First-principles data

crystal, symmetry, system, experiment, method, calculated band gap [eV]
orthorhombic Zn5S3SeTe(010) surface, Imm2, 3.9 Å thick, -, DFT (PBEsol), 1.8
orthorhombic GeSe, -, "two-dimensional structure, N = 2 layers", "GeSe (Pnma): band gap 1.26 eV (nanostructure, 4 layers, diffuse reflectance)", HSE06@PBE, 1.5
corundum-type In2O3, -, -, optical gap 3.7 eV (corundum (α)), r2SCAN meta-GGA, 1.8
rhombohedral indium gallium oxide InGaO3, R-3, -, "InGaO3 (β-Ga2O3 type, C2/m): band gap 3.3 eV (approximate)", PBE0@PBE, 4.1
cubic ruthenium selenide RuSe2, Pa-3, -, band gap 0.9 eV, SCAN, 0.5
pyrite-type ZnS2(001) surface, -, 6.0 Å thick, bulk ZnS2 (Pa-3): band gap 2.7 eV, PW91, 1.5
TlGaTe2, I4/mcm, -, band gap 0.84 eV (thermal gap from electrical transport), HSE06@PBE, 0.5
monoclinic hafnium zirconium selenide Hf3ZrSe8, C2/m, -, -, r²SCAN+D3(BJ), 0.7
CsCl-type LuAu(110) surface, -, 14.8 Å thick, "bulk LuAu (CsCl type, Pm-3m): band gap 0 eV (a metal, no gap)", LDA (VWN), 0.0
intermetallic CoPt, -, "(11-20) thin film, roughly 8 Å in thickness, a {110} face of the cubic parent, outermost cobalt substituted with nickel", -, DFT-LDA, 0.0
SiC, P-6m2, "sheet, 2 layers", "bulk SiC (4H polytype, P63mc): band gap 3.26 eV", DFT-LDA, 2.0
MgZnO2, I41/amd, -, "Mg0.5Zn0.5O (alloy): band gap 4.5 eV (film, metastable solid solution)", DFT (PBEsol), 1.9